F5 K1 Rb1 Sc1 (Pmmm, orthorhombic) by PBEsol (remark: doubtful) => directionally averaged hole effective mass (harmonic mean) 4.524 m_0
Ba1 Pb2 (P-3m1, trigonal) by HSE06 => volume 38 Å³ per atom
As1 La2 N1 (P4/mmm, tetragonal) by PBEsol => volume 24 Å³ per atom
Ag2Ga2SSe3 (C2), +1.6% biaxial strain in the (001) plane, other dimensions held by PBEsol (remark: without LO-TO splitting) => highest Γ-point phonon frequency 311 cm^-1
beta-Co2As2O7 (C2/m, monoclinic), 5 GPa by HSE06 (remark: doubtful: two programs disagree under PBEsol) => shortest bond length from O to its first coordination sphere 1.666 angstrom, maximum first-shell O–neighbour separation r_max 1.696 angstrom
Si1 Ti1 Y1 (P4/nmm, tetragonal) by r²SCAN+rVV10 => computed electronic band gap 0.0 eV
Pt1 S2 (R-3m, rhombohedral), -3.6% biaxial strain parallel to (0001) by evGW0@r²SCAN => computed minimum direct band gap 1.832 eV
SrSnO3 (R-3) by HSE06 => volume 15 Å³ per atom [measured: SrSnO3 (Pnma): volume 13.07 Å³/atom (diffraction)]
Au1 C4 Cu1 Rb2 (Pmmm, orthorhombic), 1 GPa by PBEsol (remark: without LO-TO splitting) => highest Γ-point phonon frequency 2010 cm^-1
Ba3 Hf2 S7 Se1 Sr1 (P1, triclinic) by r2SCAN => static dielectric constant ε0 10
Mg1 O2 S6 Zn7 (P3m1, trigonal) by SevenNet-l3i5 (machine-learned potential) => incompressibility 76 GPa
In1 Ni2 Ta1 (Fm-3m, cubic) by PBEsol => formation energy per atom -0.2 eV per atom
Cu3 Mg1 Ti2 (P4/mmm, tetragonal), lattice fixed to that of MgTi2Pd3 by PBEsol => magnetic moment per atom 0.2 Bohr magnetons per atom
As1 P1 Ru1 (Pmn2_1, orthorhombic), +2% biaxial strain parallel to (001) by PET-OMat-S+D3(BJ) (machine-learned potential) => E_strain 14.12 meV/atom, ⟨σ∥⟩ (tension positive) 7.056 GPa
Cr3Co4Zn (R-3m) by MACE-MPA-0 (machine-learned potential) => formation energy per atom 0.1 eV per atom
Al1 Zn1 Zr2 (P4/mmm, tetragonal) by PBEsol => Debye temperature derived from elastic moduli 342.9 K